Ni3ZnN [Pm-3m] by r2SCAN -> volume 10.3 Å³ per atom
Rb3NbTe4 [Pnma] by r²SCAN+rVV10 -> volume 41.6 Å³ per atom
LaBr<sub>3</sub>(ClO<sub>2</sub>)<sub>2</sub> [P2/m] by r²SCAN+rVV10 -> volume 23.8 Å³ per atom
SrCu2O3 [Cmmm] by vdW-DF-cx -> volume 13.1 Å³ per atom
CdInPS [Pmn2<sub>1</sub>] by HSE06 -> volume 25.6 Å³ per atom
hexagonal antiperovskite Ba3SbN [P63/mmc] by r2SCAN -> volume 33.3 Å³ per atom
Sr2YbIn2H2 [I4/mmm] by r2SCAN -> volume 24.4 Å³ per atom
rubidium copper tantalum sulfide RbCu<sub>2</sub>TaS<sub>4</sub> [Pbcm] by r2SCAN -> volume 24.5 Å³ per atom
Ca<sub>3</sub>Co(CN)<sub>3</sub> [P6<sub>3</sub>/m] by r2SCAN -> volume 15.2 Å³ per atom
CuIn<sub>2</sub> intermetallic [P4/mmm] by r2SCAN -> volume 20.4 Å³ per atom
SbAsO<sub>3</sub> [R3m] by HSE06 -> volume 22.0 Å³ per atom; vs experiment: SbAsO3 (P21/c): volume 16.33 Å³/atom (diffraction)
Zr<sub>2</sub>Ru intermetallic [I4/mmm] by r2SCAN -> volume 19.1 Å³ per atom
Ca<sub>2</sub>H<sub>2</sub>(CN<sub>2</sub>) [P-3m1] by r²SCAN+rVV10 -> volume 13.8 Å³ per atom
calcium zinc oxysulfide [P6<sub>3</sub>mc] by r2SCAN -> volume 17.3 Å³ per atom
niobium molybdenum telluride Nb<sub>2</sub>MoTe<sub>2</sub> [I4/mmm] by vdW-DF-cx -> volume 21.5 Å³ per atom
Bi2GeTe4 [R-3m] by optB86b-vdW -> volume 32.4 Å³ per atom; vs experiment: volume 29.61 Å³/atom (diffraction)
ErMg3 [Fm-3m] by r2SCAN -> volume 23.9 Å³ per atom
argentic oxide [Pm-3m] by r2SCAN -> volume 13.2 Å³ per atom; vs experiment: AgO (C2/c): volume 13.31 Å³/atom (diffraction)
strontium gallate [Cmcm] by r2SCAN -> volume 11.1 Å³ per atom; vs experiment: SrGa2O4 (P21/c): volume 14.42 Å³/atom (diffraction)
Li<sub>3</sub>Pt<sub>2</sub>Bi<sub>2</sub> intermetallic [Pmn2<sub>1</sub>] by r²SCAN+rVV10 -> volume 18.5 Å³ per atom
TlOH·H<sub>2</sub>O [Pc] by rev-vdW-DF2 -> volume 11.8 Å³ per atom
magnesium bismuth iodide Mg<sub>2</sub>BiI [P-3m1] by r²SCAN+rVV10 -> volume 30.8 Å³ per atom
NaRa<sub>4</sub> intermetallic [I4/m] by r2SCAN -> volume 68.3 Å³ per atom
sodium lithium sulfate [I-4] by HSE06 -> volume 12.4 Å³ per atom; vs experiment: NaLiSO4 (P31c): volume 11.83 Å³/atom (296 K, diffraction)